When Ga2AlIn3P2As4 [C222] is calculated with PBE (remark: doubtful: the gap is so narrow that the bands may be inverted), the orientationally averaged effective hole mass (harmonic average) is 0.061 mₑ.
When CdMnTe2 [P312] is calculated with PBE (remark: not the ground state), the cell length a is 7.367 angstrom, the cell parameter along the c axis is 6.877 angstrom, the theoretical density is 6.513 g/cm3, the ⟨dNN⟩ is 2.945 angstrom and the average bond length from Cd to its 6 closest atoms is 3.063 angstrom.
In the lab, Ni (Fm-3m) shows a mean surface energy of 2.28 J/m² (solid-vapor surface). We ran LDA on the (001) surface plane of Ni (5.2 Å film) (remark: doubtful: it includes the strain energy of another functional's geometry) and found that its surface formation energy is 2.94 J/m2.
In experiments on Ni2Hf (Fd-3m), a = 6.906 Å (diffraction). When C15 Ni2Hf [Fd-3m] is calculated with PBE, the cell length a is 6.921 angstrom.
We ran PBE on Mg substituting for Si (site 3 of 6) in SiGe [P1] (1 in 12) and found that its calculated HOMO-LUMO gap is 0.000 eV.
We ran LDA on the (10-10) surface plane of wurtzite LiCl (6.8 Å film) and found that its IP is 7.76 eV.
When a neutral V_Mo center in MoWSe2Te2 [P3m1] (24-atom cell, from the pure elements) is calculated with PET-OMAD-S (machine-learned potential) (remark: doubtful: it includes the strain energy of another functional's geometry), the defect formation enthalpy ΔHf is 3.33 eV.
When BiAl3O6 [R3] is calculated with PBEsol, the atomic volume is 10.0 Å³ per atom.
We ran r2SCAN on the (100) surface of SrFe2As2 [I4/mmm] (4.0 Å film) (remark: doubtful) and found that its IP is 4.65 eV.
We ran MS2 on the (110) surface of zinc-blende AlAs [F-43m] (6.0 Å film) and found that its surface formation energy is 0.94 J/m2.
In experiments on HfN (Fm-3m), the work function is 3.7 eV. We ran PBEsol on the (001) surface plane of B1 HfN (6.7 Å film) and found that its electron work function is 2.30 eV.
We ran PET-OMat-S (machine-learned potential) on Al3BP4 [P-43m] and found that its enthalpy of mixing ΔH_mix from the F-43m end members BP and AlP is 154.9 meV atom⁻¹.
When the (100) surface of RhCo [C2/m] (8.3 Å film) is calculated with PBEsol, the electron work function is 5.19 eV.
Measurements on TaC (Fm-3m) find a work function of 3.8 eV. We ran PBEsol on the (110) surface of rock-salt TaC [Fm-3m] (6.3 Å film) and found that its electron work function is 4.27 eV.
We ran PBEsol on a (100) thin film of Ga2O3 (about 12 Å thick, with In for the outermost Ga) and found that its ⟨dNN⟩ is 1.880 angstrom, its geometric thickness (center to center of the outermost atoms) is 10.51 angstrom and its separation between a replacement atom and the closest atom in the rest of the thin film is 2.096 angstrom.
When As substituting for Si in Ti2SiGe [C2/m] (14.3% As) is calculated with r2SCAN, the cell length a is 5.865 angstrom, the lattice constant b is 7.415 angstrom, the cell parameter along the c axis is 2.930 angstrom, the average bond length at the dopant site (12 nearest neighbors) is 2.887 angstrom and the relative change in volume per atom is 1.564 %.